DFT results

* Ba<sub>3</sub>SrZr<sub>4</sub>O<sub>12</sub> (space group Pm, monoclinic): PBE crystal density 5.861 g/cm3, mean NN distance 2.245 angstrom, cell length a 5.965 angstrom, length of lattice vector b 8.409 angstrom, cell length c 5.968 angstrom, conventional unit cell angle β 90.28 °
* Hf<sub>3</sub>S<sub>3</sub>TeSe<sub>2</sub> (space group P31m, trigonal): PBE+D3(BJ) crystal density 7.090 g/cm3, mean NN distance 2.596 angstrom, cell length a 6.385 angstrom, cell length c 6.085 angstrom, mean bond length at the Se site for 3-fold coordination 2.673 angstrom, mean bond length at the Te site for 3-fold coordination 2.870 angstrom
* Hf2TiSnO8 (space group Immm): PBEsol crystal density 7.623 g/cm3, mean NN distance 2.006 angstrom, cell length a 6.300 angstrom, length of lattice vector b 6.684 angstrom, cell length c 6.740 angstrom, mean bond length at the Ti site for 6-fold coordination 1.982 angstrom
* YGaAl<sub>2</sub>O<sub>6</sub> (space group R3, rhombohedral): PBE crystal density 4.956 g/cm3, mean NN distance 1.950 angstrom, cell length a 5.152 angstrom, cell length c 13.49 angstrom, mean bond length at the Ga site for 6-fold coordination 2.026 angstrom, mean bond length at the Y site for 6-fold coordination 2.297 angstrom
* ferroelectric LiTaO<sub>3</sub>: r²SCAN crystal density 7.439 g/cm3, mean NN distance 1.940 angstrom, cell length a 5.139 angstrom, mean bond length at the Ta site for 6-fold coordination 1.994 angstrom [measured: density 7.4564 g/cm³ (single crystal), a = 5.153, c = 13.78 Å (rhombohedral perovskite)]
* BiAs<sub>3</sub>SeTe<sub>5</sub> (space group Cm, monoclinic): PBE+D3(BJ) crystal density 6.809 g/cm3, mean NN distance 2.783 angstrom, cell length a 19.58 angstrom, length of lattice vector b 4.089 angstrom, cell length c 7.064 angstrom, conventional unit cell angle β 97.14 °
* AlGaF<sub>6</sub> (space group R-3, rhombohedral): PBE crystal density 3.645 g/cm3, mean NN distance 1.839 angstrom, cell length a 5.068 angstrom, cell length c 12.95 angstrom, mean bond length at the Ga site for 6-fold coordination 1.919 angstrom, mean bond length at the Al site for 6-fold coordination 1.828 angstrom
* Ag<sub>3</sub>Au<sub>2</sub>Bi (space group R32, rhombohedral): PBE crystal density 12.88 g/cm3, mean NN distance 2.972 angstrom, cell length a 5.351 angstrom, cell length c 14.45 angstrom, mean bond length at the Au site for 12-fold coordination 3.039 angstrom, mean bond length at the Ag site for 12-fold coordination 3.045 angstrom
* Hf<sub>2</sub>Sn<sub>2</sub>S<sub>5</sub>O<sub>3</sub> (space group Cm, monoclinic): r²SCAN crystal density 5.845 g/cm3, mean NN distance 2.195 angstrom, cell length a 7.580 angstrom, length of lattice vector b 8.414 angstrom, cell length c 7.163 angstrom, conventional unit cell angle β 93.39 °
* AgAuPb<sub>8</sub> (space group C222, orthorhombic): PBEsol crystal density 11.56 g/cm3, mean NN distance 2.935 angstrom, cell length a 6.884 angstrom, length of lattice vector b 12.07 angstrom, cell length c 6.787 angstrom, mean bond length at the Au site for 8-fold coordination 2.959 angstrom
* Al<sub>12</sub>As<sub>9</sub>Sb<sub>2</sub>P (space group Pm, monoclinic): PBE crystal density 3.628 g/cm3, mean NN distance 2.476 angstrom, cell length a 7.086 angstrom, length of lattice vector b 8.199 angstrom, cell length c 10.03 angstrom, conventional unit cell angle β 90.07 °
* Hf<sub>2</sub>ZrSnO<sub>8</sub> (space group Pmmm, orthorhombic): PBEsol crystal density 7.739 g/cm3, mean NN distance 2.076 angstrom, cell length a 3.207 angstrom, length of lattice vector b 6.803 angstrom, cell length c 6.835 angstrom, mean bond length at the Sn site for 6-fold coordination 2.080 angstrom
* Fe<sub>2</sub>PdPt<sub>5</sub> (space group Fmmm, orthorhombic): PBE crystal density 16.69 g/cm3, mean NN distance 2.715 angstrom, cell length a 5.497 angstrom, length of lattice vector b 7.733 angstrom, cell length c 11.17 angstrom, mean bond length at the Pd site for 12-fold coordination 2.778 angstrom
* BaSrF<sub>2</sub>Cl<sub>2</sub> (space group Imma, orthorhombic): PBE crystal density 4.146 g/cm3, mean NN distance 2.768 angstrom, cell length a 6.081 angstrom, length of lattice vector b 6.123 angstrom, cell length c 14.37 angstrom, mean bond length at the Sr site for 4-fold coordination 2.518 angstrom
* W<sub>2</sub>MoS<sub>9</sub> (space group Cmmm, orthorhombic): PBEsol crystal density 3.816 g/cm3, mean NN distance 2.319 angstrom, cell length a 9.039 angstrom, length of lattice vector b 15.65 angstrom, cell length c 4.627 angstrom, mean bond length at the S site for 2-fold coordination 2.324 angstrom
* Hf<sub>8</sub>Zr<sub>4</sub>Al<sub>3</sub>Ga (space group Fmm2, orthorhombic): r²SCAN crystal density 9.705 g/cm3, mean NN distance 3.019 angstrom, cell length a 9.930 angstrom, length of lattice vector b 12.60 angstrom, cell length c 10.63 angstrom, mean bond length at the Al site for 12-fold coordination 3.081 angstrom
* Bi2Sb2STe2Se3 (space group Pm): PBE+D3(BJ) crystal density 6.848 g/cm3, mean NN distance 2.849 angstrom, cell length a 7.176 angstrom, length of lattice vector b 4.140 angstrom, cell length c 9.967 angstrom, conventional unit cell angle β 103.8 °
* LaLu<sub>2</sub>YO<sub>6</sub> (space group Pm, monoclinic): PBEsol crystal density 8.225 g/cm3, mean NN distance 2.222 angstrom, cell length a 5.805 angstrom, length of lattice vector b 3.633 angstrom, cell length c 6.450 angstrom, conventional unit cell angle β 90.69 °
* cubic spinel CdIn<sub>2</sub>O<sub>4</sub>: PBEsol crystal density 6.907 g/cm3, mean NN distance 2.191 angstrom, cell length a 9.209 angstrom, mean bond length at the Cd site for 4-fold coordination 2.200 angstrom [measured: density 6.92 g/cm³ (spinel, powder), a = 9.165 Å (spinel)]
* MgCd<sub>2</sub>Zn<sub>3</sub>S<sub>3</sub>Se<sub>3</sub> (space group P31m, trigonal): PBE crystal density 4.443 g/cm3, mean NN distance 2.474 angstrom, cell length a 7.042 angstrom, cell length c 6.774 angstrom, mean bond length at the Mg site for 4-fold coordination 2.509 angstrom, mean bond length at the Cd site for 4-fold coordination 2.602 angstrom
* zinc-blende AlAs: PBEsol crystal density 3.691 g/cm3, mean bond length at the Al site for 4-fold coordination 2.460 angstrom [measured: density 3.79 g/cm³ (298 K)]
* Al<sub>5</sub>Sb<sub>2</sub>PAs<sub>2</sub> (space group Cm, monoclinic): PBEsol crystal density 3.753 g/cm3, mean NN distance 2.469 angstrom, cell length a 7.128 angstrom, length of lattice vector b 20.61 angstrom, cell length c 7.137 angstrom, conventional unit cell angle β 109.3 °
* Ti<sub>2</sub>Fe<sub>4</sub>SnC (space group P4/mmm, tetragonal): LDA crystal density 8.406 g/cm3, mean NN distance 2.394 angstrom, mean bond length at the Sn site for 8-fold coordination 2.527 angstrom, mean bond length at the C site for 8-fold coordination 2.349 angstrom
* Ta<sub>2</sub>VNb<sub>3</sub>C<sub>6</sub> (space group C2/m, monoclinic): PBEsol crystal density 9.897 g/cm3, mean NN distance 2.173 angstrom, cell length a 13.58 angstrom, length of lattice vector b 3.118 angstrom, cell length c 6.216 angstrom, conventional unit cell angle β 103.2 °
* Na<sub>4</sub>MgTe<sub>2</sub>BrCl (space group I4mm, tetragonal): PBE crystal density 3.279 g/cm3, mean NN distance 2.813 angstrom, cell length a 5.888 angstrom, mean bond length at the Cl site for 6-fold coordination 2.871 angstrom, mean bond length at the Br site for 6-fold coordination 3.035 angstrom
* Mg3Cd5S8 (space group Pm): LDA crystal density 3.982 g/cm3, mean NN distance 2.452 angstrom, cell length a 7.002 angstrom, length of lattice vector b 4.050 angstrom, cell length c 13.11 angstrom, conventional unit cell angle β 90.01 °
* LiNa<sub>3</sub>O<sub>2</sub> (space group Ibam, orthorhombic): PBE crystal density 1.959 g/cm3, mean NN distance 2.165 angstrom, cell length a 5.611 angstrom, length of lattice vector b 11.13 angstrom, cell length c 5.861 angstrom, mean bond length at the Na site for 2-fold coordination 2.186 angstrom
* KLiTaNbO<sub>6</sub> (space group R3, rhombohedral): PBEsol crystal density 5.589 g/cm3, mean NN distance 1.990 angstrom, cell length a 5.546 angstrom, cell length c 13.92 angstrom, mean bond length at the Ta site for 6-fold coordination 1.988 angstrom, mean bond length at the Nb site for 6-fold coordination 2.000 angstrom
* Ba<sub>2</sub>ZnS<sub>3</sub> (space group Pnma, orthorhombic): PBE crystal density 4.394 g/cm3, mean NN distance 2.644 angstrom, cell length a 8.932 angstrom, length of lattice vector b 4.298 angstrom, cell length c 17.18 angstrom, mean bond length at the Ba site for 7-fold coordination 3.241 angstrom [measured: density 4.52 g/cm³ (orthorhombic, calculated from lattice parameters), a = 12.05, b = 4.21, c = 12.65 Å (diffraction, on the paper's own axes)]
* Ge<sub>4</sub>S<sub>5</sub>Se<sub>3</sub> (space group Cm, monoclinic): PBEsol crystal density 4.708 g/cm3, mean NN distance 2.442 angstrom, cell length a 11.99 angstrom, length of lattice vector b 7.156 angstrom, cell length c 6.812 angstrom, conventional unit cell angle β 123.9 °
* Zn<sub>3</sub>CdO<sub>4</sub> (space group P-43m, cubic): PBEsol crystal density 6.021 g/cm3, mean NN distance 2.008 angstrom, cell length a 4.684 angstrom, mean bond length at the Zn site for 4-fold coordination 1.985 angstrom, mean bond length at the Cd site for 4-fold coordination 2.171 angstrom
* Cd2V2O7 (space group C2/m): LDA crystal density 4.947 g/cm3, mean NN distance 1.787 angstrom, cell length a 6.837 angstrom, length of lattice vector b 8.889 angstrom, cell length c 4.967 angstrom, conventional unit cell angle β 102.7 ° [measured: a = 7.079, c = 4.976 Å (powder X-ray diffraction, on the paper's own axes)]